Mg$_{4}$HfSnO$_{8}$ [P2/m]; PBEsol; formation energy from the elements: -2.73 eV per atom
In2PBr [R3m]; r2SCAN+D3(BJ); theoretical band gap: 1.40 eV
HfMoN2 [P-3m1]; PET-OMat-S (machine-learned potential); elastic stiffness coefficient c$_{44}$: 191.7 GPa; Poisson's ratio (Voigt–Reuss–Hill average): 0.262; aggregate compressional wave velocity V$_{P}$: 6.499 km s⁻¹; shear sound speed (polycrystalline): 3.693 km s⁻¹; θ$_{D}$ from the mean sound velocity: 548.9 K
ordered BaZr$_{0.5}$Ti$_{0.5}$O$_{3}$ [P4/mmm], uniaxially strained by -2% along [001]; PET-MAD-S 1.6+D3(BJ) (machine-learned potential); cell volume per atom: 13.5 Å^3/atom
ZrMoP [P-62m], -1.6% biaxial strain in the (0001) plane; PBE; density of states at the Fermi energy: 0.483 states/eV per atom
SnNBr, two-dimensional (2D) nanosheet; MS2; ionization energy: 6.46 eV
InBN2 [P-6m2]; rVV10; cell volume per atom: 15.0 Å^3/atom
InSc$_{3}$O$_{6}$ [Cm], biaxially strained by +3.6% in the (010) plane, cell otherwise fixed; PBE; directional harmonic mean hole mass ⟨1/m$_{h}$*⟩⁻¹: 3.612 m_e; strain energy per atom: 31.10 meV/atom; average in-plane stress (tensile positive): 10.59 GPa
PbVCSn [Pmm2]; r2SCAN+rVV10; mean density of states in a window of roughly ±0.2 eV centred on E$_{F}$: 0.587 states/eV per atom
Tl$_{2}$InSbS$_{4}$ [P-42c]; PET-OMAD-S (machine-learned potential); cell volume per atom: 26.9 Å^3/atom
Cd2SeTe, sheet; LDA; mean density of states in a window of roughly ±0.2 eV centred on E$_{F}$: 0.208 states/eV per atom
ordered Ga$_{1.5}$Al$_{0.5}$O$_{3}$ [R3], biaxially strained by +1.6% in the (0001) plane; r2SCAN+D4; theoretical direct band gap: 4.104 eV [measured: Ga1.5Al0.5O3 (alloy, monoclinic beta, C2/m): band gap = 5.15 eV (film, XPS energy loss onset)]
SnGeSi [C2/m], biaxially strained by -0.5% in the (001) plane; PBEsol; largest Si–ligand distance in the first coordination shell: 2.585 Å; out-of-plane strain normal to (001): 0.380 %
ordered Cd$_{0.5}$Hg$_{0.5}$S [R3m], uniaxially strained by +1% along [11-20]; Stillinger-Weber (force field) (remark: without LO-TO splitting); highest-frequency Γ mode without LO–TO splitting: 369 cm-1
InGa$_{2}$N$_{3}$ [I-4m2]; GW (G0W0@PBE); theoretical band gap: 1.45 eV
AuAgZn$_{2}$ [P4/mmm]; MACE-MPA-0 (machine-learned potential); formation energy from the elements: -0.14 eV per atom
LiBiPb$_{2}$O$_{6}$ [R3], biaxially strained by -1.5% in the (0001) plane, cell otherwise fixed; PBEsol; nearest-neighbor distance averaged over all atoms: 2.161 Å; minimum distance from O to its nearest neighbors: 2.127 Å; largest O–ligand distance in the first coordination shell: 2.361 Å
TiMoN$_{2}$ [P-3m1], lattice fixed to that of ZrMoN$_{2}$; PBEsol (remark: doubtful); mean density of states in a window of roughly ±0.2 eV centred on E$_{F}$: 0.315 states/eV per atom
zinc-blende AlP [F-43m]; LDA; Poisson's ratio (Voigt–Reuss–Hill average): 0.265; estimated Vickers hardness (empirical correlation): 7.452 GPa; aggregate compressional wave velocity V$_{P}$: 8.014 km s⁻¹; shear sound speed (polycrystalline): 4.529 km s⁻¹; θ$_{D}$ from the mean sound velocity: 552.5 K [measured: Knoop hardness = 500 kgf/mm² (zincblende, 300 K), Debye temperature = 687 K (300 K)]
Ba$_{3}$In$_{2}$O$_{3}$S$_{3}$ [Imm2]; PBE+D3; cell volume per atom: 23.8 Å^3/atom
ordered Al$_{0.5}$Ga$_{0.5}$N [P4/mmm], lattice fixed to that of ScGaN$_{2}$; PBEsol; Voigt–Reuss–Hill shear modulus: 87.13 GPa; modulus of elasticity (Hill average): 207.3 GPa; elastic stiffness coefficient c$_{11}$: 327.0 GPa; elastic stiffness coefficient c$_{12}$: -83.17 GPa; elastic stiffness coefficient c$_{13}$: 96.51 GPa; elastic stiffness coefficient c$_{33}$: 130.6 GPa
beta-Zn$_{2}$P$_{2}$O$_{7}$; PBE; theoretical band gap: 3.57 eV
Pt$_{2}$RuNiGe$_{4}$ [Pm], under 1.5 GPa; PET-OMat-S (machine-learned potential); cell volume per atom: 15.5 Å^3/atom
CsBaI$_{3}$ [Pm-3m]; PBE; cell volume per atom: 62.5 Å^3/atom